First-principles data

In experiments on BaTiO3 (Pm-3m), the band gap is 3.41 eV (thermal gap from high-temperature equilibrium conductivity (above 600 C), conductivity minimum vs PO2). Calculations on cubic BaTiO$_{3}$ with GW (G0W0 from PBE) yield a calculated direct gap E$_{g}$,dir of 3.296 eV.
With DFT (PBE), we obtain for ScMg (space group Pm$\bar{3}$m) (lattice fixed to that of CeMg) an elastic constant C$_{44}$ of 33.65 GPa and a Poisson's ratio (Hill) of 0.182.
In experiments on YSn3 (Pm-3m), the Debye temperature is 210 K (calorimetric). With DFT (PBE), we obtain for AuCu3-type YSn$_{3}$ (space group Pm$\bar{3}$m) an elastic constant C$_{44}$ of 26.49 GPa, a Poisson's ratio (Hill) of 0.370, a v$_{L}$ (polycrystal) of 3.351 km s⁻¹, a transverse sound velocity v$_{t}$ of the polycrystalline aggregate of 1.521 km s⁻¹ and a Debye temperature from elastic constants of 171.5 K.
With MACE-MPA-0 (machine-learned potential), we obtain for MgPbO$_{3}$ (space group Pm$\bar{3}$m) a formation energy from the elements of -0.9 eV per atom.
Calculations on AuAg$_{12}$In$_{3}$ (space group Pmmm) with r2SCAN meta-GGA yield a formation energy from the elements of 0.0 eV per atom.
Calculations on NbTiCo$_{4}$ (space group F$\bar{4}$3m) with DFT (PBEsol) yield a formation energy from the elements of -0.3 eV per atom.
With HSE03, we obtain for a sheet of HfSe2 (on the lattice of HfS2) an IP of 5.6 eV.
With DFT-LDA, we obtain for TaMnNiAl (space group F$\bar{4}$3m) (lattice fixed to that of TaMnIrAl) a net spin moment of 0.0 μB/atom.
Calculations on In$_{4}$Te$_{2}$SeS (space group P3m1) (under biaxial strain of -1.5% in the (0001) plane) with PBE+D3(BJ) yield a calculated direct gap E$_{g}$,dir of 0.348 eV.
Calculations on Tl$_{5}$Bi$_{3}$ (space group I4/mcm) (+1.5% strain along [100], no Poisson relaxation) with DFT-LDA yield a calculated band-gap energy of 0.0 eV.
With DFT (PBEsol), we obtain for PbTiO2S (space group Pmm2) an average volume per atom of 16 Å³/atom.
Calculations on CuGaAsBr (space group I212121) (-2.25% uniaxial strain along [100], other dimensions held) with PET-OMAD-S+D3(BJ) (machine-learned potential) yield a strain energy of 2.518 meV/atom and a uniaxial tensile stress (negative in compression) of -1.660 GPa.
As measured, unstrained CoFe (Pm-3m) has a saturation moment per atom of 2.4 μB (nearly complete atomic order). With DFT-LDA, we obtain for CoFe (space group Cm) (+2.4% strain along [100], no Poisson relaxation) a net spin moment of 2.2 μB/atom.
With DFT (PBE), we obtain for Sr2SbNbO6 (space group P4/mmm) a length of lattice vector a of 4.184 Å, a lattice constant c of 8.357 Å, a density of 5.514 g/cm3 and an average nearest-neighbor distance of 2.218 Å.
With MS2, we obtain for a two-dimensional (2D) nanosheet of VS$_{2}$ a CBM depth below vacuum of 5.8 eV.
Calculations on Fe$_{5}$Co$_{4}$Pd (space group P4/mmm) (under biaxial strain of -1% in the (001) plane) with DFT (PBE) yield a maximum local spin moment of 2.876 μ_B, a strain energy of 1.146 meV/atom and an average in-plane normal stress (+ tensile, − compressive) of -1.633 GPa.
With DFT (PBE), we obtain for Ir$_{3}$Ni$_{2}$Si$_{10}$ (space group I4/mmm) a formation energy from the elements of -0.5 eV per atom.
Calculations on B$_{5}$N$_{2}$P$_{3}$ (space group Imm2) (ε$_{biax}$ = +3% in the (010) plane, all other strains zero) with HSE06@PBE yield a calculated direct gap E$_{g}$,dir of 1.687 eV.
As measured, unstrained HfO2 (phase not stated) has a density of 10.2 g/cm³. With DFT (PBE), we obtain for ferroelectric orthorhombic HfO$_{2}$ (under biaxial strain of -0.75% in the (001) plane) a length of lattice vector a of 5.228 Å, a cell parameter along the b axis of 5.010 Å, a lattice constant c of 5.102 Å, a density of 10.46 g/cm3, an average nearest-neighbor distance of 2.062 Å and a shortest bond length from O to its first coordination sphere of 2.033 Å.
Calculations on Ta$_{6}$SnGe (space group Pm$\bar{3}$) (ε$_{biax}$ = +1.5% in the (001) plane, all other strains zero) with DFT (PBEsol) yield an electronic DOS in a window of about ±0.2 eV centered on the Fermi energy of 1.123 states/eV per atom, a strain energy of 9.991 meV/atom and an average in-plane normal stress (+ tensile, − compressive) of 6.313 GPa.
Calculations on GeNbO$_{4}$ (space group R$\bar{3}$m) with DFT (PBE) yield a density of 6.170 g/cm3, an average nearest-neighbor distance of 2.099 Å, a length of lattice vector a of 3.575 Å, a lattice constant c of 16.74 Å and a ⟨d$_{NN}$⟩ (Ge site, 8-fold coordination) of 2.190 Å.
With DFT (PBE), we obtain for a two-dimensional (2D) nanosheet of ZrSnS$_{4}$ (+1% in-plane biaxial strain) a hole conductivity effective mass (directional harmonic mean) of 0.356 m0, a strain energy of 1.873 meV/atom and an average in-plane stress (tensile positive) of 0.762 N/m.
With DFT (PBE), we obtain for RuSi$_{2}$ (space group I4/mmm) an electronic DOS in a window of about ±0.2 eV centered on the Fermi energy of 0.609 states/eV per atom and a mean carrier speed at the Fermi energy of 4.940 10⁵ m/s.
With DFT (PBE), we obtain for Ga2CS (space group R3m) (remark: doubtful) a mean electronic dielectric constant ε$_{∞}$ of 8.207 and a long-wavelength index of refraction (isotropic average) of 2.865.